Calculations on In<sub>5</sub>As<sub>4</sub>Sb (I-4m2, No. 119) (+0.75% shear strain between [100] and [001]) with DFT (PBEsol) yield an energy relative to the unstrained cell of 0.162 meV/atom and a shear stress of 0.238 GPa. With r2SCAN meta-GGA, we obtain for MnPtNi (P3m1) (remark: not the ground state; doubtful: it includes the strain energy of another functional's geometry) an energy of formation of -0.22 eV per atom. Calculations on Zr2NbV2Re (C2/m) (+3% biaxial strain in the (010) plane, other dimensions held) with PET-MAD-S 1.6 (machine-learned potential) yield an energy relative to the unstrained cell of 33.04 meV/atom and a mean in-plane stress, positive in tension of 9.579 GPa. Calculations on BeO (P42/mnm) with PBE+D3 yield a calculated smallest direct gap of 7.124 eV. In the lab, BeO (P63mc) shows a band gap of 10.6 eV. Calculations on NaBSe<sub>2</sub> (Amm2, No. 38) with DFT (PBE) yield an elastic Debye temperature of 181.9 K. Calculations on Ni<sub>4</sub>GeSi (Pmc2<sub>1</sub>, No. 26) (-2.4% biaxial strain in the (100) plane) with DFT (PBEsol) yield a longest distance from Si to its first shell of neighbours of 2.607 Å and a strain normal to the (100) plane of 2.320 %. Calculations on CaF<sub>2</sub> (Fm-3m, No. 225) with HSEsol yield a calculated smallest direct gap of 9.648 eV. In the lab, CaF2 (Fm-3m) shows a smallest direct gap of 12.1 eV (far-UV reflectance). With SevenNet-0+D3(BJ) (machine-learned potential), we obtain for Hg2ZnTe3 (C2) (remark: doubtful: it relaxed to a cell whose proportions differ from the given one's by over 8%; without LO-TO splitting) a top optical phonon of 173 cm⁻¹. Calculations on Ti<sub>2</sub>NiCoO<sub>6</sub> (R3, No. 146) (+3.6% uniaxial strain along [0001], other dimensions held) with r2SCAN meta-GGA (remark: not the ground state) yield a net moment of 0.50 μB per atom. Calculations on In<sub>3</sub>BP<sub>4</sub> (R3m, No. 160) with DFT (PBE) (remark: doubtful) yield a density of states within about 0.2 eV of the Fermi level of 0.028 states/eV per atom. Calculations on WZrTe<sub>8</sub> (P422, No. 89) with PET-OMat-S (machine-learned potential) yield an elastic constant C44 of 10.14 GPa. With DFT (PBEsol), we obtain for Al<sub>3</sub>GaN<sub>4</sub> (P3m1, No. 156) (+1.6% uniaxial strain along [0001], other dimensions held) an energy relative to the unstrained cell of 2.789 meV/atom and a uniaxial stress, positive in tension of 5.788 GPa. Calculations on CdMgAsCl (P3m1, No. 156) with PET-OMat-S (machine-learned potential) yield a lowest optical phonon at the zone centre (negative if imaginary) of 25.09 cm⁻¹. With DFT-LDA, we obtain for a nanosheet of ZrSe<sub>2</sub> an electron affinity of 5.39 eV. Calculations on Co<sub>2</sub>ThGe<sub>2</sub> (P4/nmm, No. 129) (spins alternating (110) planes) with r2SCAN meta-GGA yield a density of states within about 0.2 eV of the Fermi level of 0.781 states/eV per atom, a spin polarisation near the Fermi level of 2.04 % and an energy relative to the ferromagnetic start of 0.00 meV per Co atom. Calculations on HfSiO<sub>4</sub> (F-43m, No. 216) with PET-MAD-S 1.6 (machine-learned potential) yield a volume of 22.9 Å³ per atom. Experimentally, HfSiO4 (I41/amd) has a volume of 10.73 Å³/atom (diffraction). With PBE+rVV10L, we obtain for SrRuO3 (I4/mcm) (+1.6% biaxial strain in the (001) plane) a net moment of 0.34 μB per atom. When unstrained SrRuO3 (orthorhombic) is measured, the saturation moment per atom is 0.28 μB (low temperature). Calculations on rutile VO<sub>2</sub> (P4<sub>2</sub>/mnm, No. 136) (+2.25% biaxial strain in the (110) plane) with DFT (PBEsol) yield a net moment of 0.33 μB per atom. Calculations on CdCu<sub>2</sub>O<sub>4</sub> (I4<sub>1</sub>/amd, No. 141) with DFT-LDA yield a density of 6.210 g/cm³, a mean distance to the nearest neighbour of 1.869 Å, a lattice constant a of 5.429 Å, a lattice constant c of 11.01 Å and a mean distance from the Cd site to its 4 nearest neighbours of 2.153 Å. With DFT (PBEsol), we obtain for SnSiO<sub>4</sub> (F-43m, No. 216) a lattice constant a of 8.132 Å, a density of 2.603 g/cm³ and a mean distance to the nearest neighbour of 1.664 Å. Calculations on Ag2GaBC2 (P-6m2) with DFT (PBEsol) yield a density of states within about 0.2 eV of the Fermi level of 0.235 states/eV per atom. Calculations on TaMo3Se8 (P-6m2) (+0.8% biaxial strain in the (0001) plane) with PBE+D3(BJ) yield a lattice constant a of 3.344 Å, a lattice constant c of 25.28 Å, a density of 7.466 g/cm³, a mean distance to the nearest neighbour of 2.550 Å, a shortest distance from Se to its first shell of neighbours of 2.540 Å and a longest distance from Se to its first shell of neighbours of 2.579 Å. With SevenNet-0 (machine-learned potential), we obtain for Sn<sub>2</sub>SSe (Pmm2, No. 25) (-1.5% uniaxial strain along [001]) a volume of 26.9 Å³ per atom. Calculations on Sn<sub>3</sub>Cu<sub>2</sub>Au (Cm, No. 8) with DFT-LDA yield a density of states within about 0.4 eV of the Fermi level of 0.364 states/eV per atom. With DFT (PBE), we obtain for Al<sub>2</sub>Nb (I4/mmm, No. 139) (at 6 GPa) (remark: without LO-TO splitting) a top optical phonon of 347 cm⁻¹. Calculations on Ni<sub>3</sub>PdSi<sub>4</sub> (Pm, No. 6) (-1.5% biaxial strain in the (001) plane) with DFT (PBEsol) yield a volume of 12.3 Å³ per atom. With RPBE, we obtain for simple cubic Bi (remark: doubtful) a mean Fermi velocity of 15.89 10⁵ m/s. Calculations on Co<sub>6</sub>WTa (P-6m2, No. 187) with MACE-MPA-0 (machine-learned potential) yield a shear modulus (Hill average) of 110.0 GPa, a Young's modulus (Hill average) of 286.9 GPa, an elastic constant C11 of 407.0 GPa, an elastic constant C12 of 170.6 GPa, an elastic constant C13 of 151.6 GPa and an elastic constant C33 of 437.8 GPa. Calculations on rhombohedral MnLaO<sub>3</sub> with HSE06 hybrid DFT yield a largest spin moment on one atom of 3.535 μB. As measured, MnLaO3 (Pnma) has an ordered moment of 3.7 μB (for Mn). Calculations on Li<sub>6</sub>O<sub>2</sub>ClBr (P4/mmm, No. 123) (+3.6% uniaxial strain along [001]) with MACE-MPA-0 (machine-learned potential) yield a lowest optical phonon at the zone centre (negative if imaginary) of 99.72 cm⁻¹. Calculations on cubic CdCsCl<sub>3</sub> with PET-OMAD-S (machine-learned potential) yield a shear modulus (Hill average) of 16.30 GPa, a Young's modulus (Hill average) of 42.03 GPa, an elastic constant C11 of 63.18 GPa, an elastic constant C12 of 18.31 GPa, an elastic constant C44 of 13.13 GPa and a Poisson's ratio (Hill average) of 0.289. With DFT-LDA, we obtain for a nanosheet of Ta<sub>3</sub>S<sub>5</sub>Te (+1% biaxial strain in its plane) (remark: doubtful) a work function of 5.45 eV.